{"formula": "Mo6PbS8", "sg": "R-3", "xc": "PBEsol", "length of lattice vector a [Å]": 9.088, "c lattice constant [Å]": 11.45, "mass density [g/cm3]": 6.323, "mean nearest-neighbour (NN) spacing [Å]": 2.421, "observed": "a = 9.198, c = 11.442 Å (diffraction), density 6.18 g/cm³ (Chevrel)"}
{"formula": "LaIrSi₃", "sg": "I4mm, no. 107", "xc": "PBE", "length of lattice vector a [Å]": 4.298, "c lattice constant [Å]": 9.897, "mass density [g/cm3]": 7.545, "mean nearest-neighbour (NN) spacing [Å]": 2.550, "observed": "a = 4.282, c = 9.839 Å"}